| formula | space group | system | method | remark | result | experimental value |
|---|---|---|---|---|---|---|
| rock-salt PbTe | #225 | +2% uniaxial deformation along [001] | GW (G₀W₀@PBE) | - | theoretical minimum direct energy gap 1.163 eV | unstrained PbTe (rocksalt, Fm-3m): smallest direct gap = 0.32 eV (300 K) |
| CuIn2 | #164 | - | PET-MAD-S 1.6 (machine-learned potential) | without LO-TO splitting | top zone-centre optical mode 190 cm^-1 | - |
| CdCl2-type NiCl2 | R-3m | - | HSEsol | - | maximum site-projected spin moment 1.617 Bohr magnetons | ordered moment = 2.11 μB (for Ni) |
| TaCoRe | P3m1 | - | AM05 | doubtful: it includes the strain energy of another functional's geometry | formation energy per atom 0.11 eV atom⁻¹ | - |
| BaCaVO4 | #107 | +3% (100) biaxial strain, out-of-plane dimension fixed | GGA-PBEsol | doubtful: the k-mesh, or the interpolation on it, may be too coarse | near-Fermi-level density of states (DOS, window half-width ≈ 0.2 eV) 0.439 states/eV per atom | - |
| TaNbAsP | #44 | +1% uniaxial deformation along [100] | PW91 | - | Fermi velocity averaged over the Fermi surface 3.208 10⁵ m/s | - |
| tetragonal BiOCl | - | - | HSE06@PBE | - | theoretical minimum direct energy gap 4.108 eV | smallest direct gap = 3.5 eV (298 K, optical absorption) |
| double perovskite Ba2CoWO6 | - | +1.5% (001) biaxial strain, out-of-plane dimension fixed | GGA-PBE | - | near-Fermi-level density of states (DOS, window half-width ≈ 0.2 eV) 0.475 states/eV per atom; spin polarisation near the Fermi level -100 %; maximum site-projected spin moment 2.574 Bohr magnetons | Ba2CoWO6 (Fm-3m): ordered moment = 2 μB (for Co, at 2 K, by neutron diffraction, on a powder) |
| Cd2BiCl | R3m | on the lattice of Hg2BiCl | RPBE | doubtful | Fermi velocity averaged over the Fermi surface 3.023 10⁵ m/s | - |
| Ag2PdSn | #6 | - | DFT-LDA | doubtful: it includes the strain energy of another functional's geometry | formation energy per atom -0.14 eV atom⁻¹ | - |
| GeSc2Se2Te2 | I-4m2 | - | GGA-PBE | - | volume per atom 26.9 Å^3/atom | - |
| WMo6CrN8 | #6 | - | DFT-LDA | - | minimum first-shell distance around N 2.048 Å; maximum first-shell N–neighbour separation r_max 2.206 Å | - |
| W | Im-3m | - | DFT-LDA | - | volume per atom 15.4 Å^3/atom | volume = 15.85 Å³/atom (298 K, diffraction) |
| GaBNP | #187 | +1.2% (0001) biaxial strain | PBE+D4 | - | elastic strain energy 7.564 meV per atom; average in-plane normal stress (+ tensile, − compressive) 6.667 GPa | - |
| Pd2Ge | #194 | - | LAK | - | near-Fermi-level density of states (DOS, window half-width ≈ 0.2 eV) 0.459 states/eV per atom | - |
| WMo3SSe7 | - | sheet, isotropic in-plane strain of -2% | LAK | - | CBM effective mass 0.61 m_e | - |